Calculated properties

We ran DFT-r2SCAN on Ba3As14 (R-3m) and found that its net magnetic moment is 0.0 μB/atom. We ran DFT-r2SCAN on hexagonal RbHf2NbN4 (#186) and found that its net magnetic moment is 0.0 μB/atom. We ran r2SCAN+rVV10 on orthorhombic Si4Se (#63) and found that its net magnetic moment is 0.0 μB/atom. We ran DFT-r2SCAN on PtHgCd (P-62m) and found that its net magnetic moment is 0.0 μB/atom. When MnFeB (Fmmm) is calculated with revTPSS, the net magnetic moment is 1.0 μB/atom. We ran DFT-r2SCAN on monoclinic silicon carbide (SiC) (#14) and found that its net magnetic moment is 0.0 μB/atom. We ran r2SCAN+rVV10 on Nd7B8C8TeSeS3 (P1) (remark: 4f moments left out) and found that its net magnetic moment is 0.0 μB/atom. When Y2Hf2O7 (Ama2) is calculated with DFT-HSE06, the net magnetic moment is 0.0 μB/atom. We ran DFT-r2SCAN on monoclinic Er3Zn4Si4 (#12) (remark: 4f moments left out) and found that its net magnetic moment is 0.0 μB/atom. When rhombohedral Ba8La6H32Se (#148) is calculated with r2SCAN+rVV10, the net magnetic moment is 0.0 μB/atom. When Ba5O4Te (Cmmm) is calculated with DFT-r2SCAN, the net magnetic moment is 0.0 μB/atom. We ran DFT-r2SCAN on tetragonal Li17Mg18Ni4 (#139) (remark: the magnetic order is undecided) and found that its net magnetic moment is 0.0 μB/atom. When orthorhombic V2W (#67) is calculated with DFT-r2SCAN, the net magnetic moment is 0.0 μB/atom. Measurements on BaIrO3 (9R, C2/m) find a saturation moment per atom of 0.006 μB (single crystal, weak ferromagnetism, approximate, below Tc). We ran DFT-r2SCAN on orthorhombic barium iridate (BaIrO3) (#62) and found that its net magnetic moment is 0.0 μB/atom. We ran r2SCAN+rVV10 on trigonal HgBiAs (#156) and found that its net magnetic moment is 0.0 μB/atom. We ran DFT-HSE06 on ScGa15N16 (I-43m) and found that its net magnetic moment is 0.0 μB/atom. When trigonal CdTi9S16 (#164) is calculated with DFT-r2SCAN (remark: the magnetic order is undecided), the net magnetic moment is 0.0 μB/atom. We ran r2SCANh on orthorhombic NaCu5S3 (#63) and found that its net magnetic moment is 0.0 μB/atom. Experimentally, Mn3Co20B6 (alloy, Fm-3m) has a saturation moment per atom of 0.6931 μB (6 K, SQUID magnetometry). We ran DFT-r2SCAN on cubic Mn3Co20B6 (#225) and found that its net magnetic moment is 1.3 μB/atom. When cubic Zr6Sn2C (#225) is calculated with DFT-r2SCAN, the net magnetic moment is 0.0 μB/atom. When Ca7RuO7 (P4/nmm) is calculated with DFT-r2SCAN (remark: the magnetic order is undecided), the net magnetic moment is 0.1 μB/atom. We ran r2SCAN+rVV10 on rhombohedral ZnBeTe2 (#160) and found that its net magnetic moment is 0.0 μB/atom. When orthorhombic Ba2InNb3O10 (#38) is calculated with DFT-r2SCAN, the net magnetic moment is 0.0 μB/atom. We ran DFT-r2SCAN on orthorhombic titanium dioxide (TiO2) (#64) and found that its net magnetic moment is 0.0 μB/atom.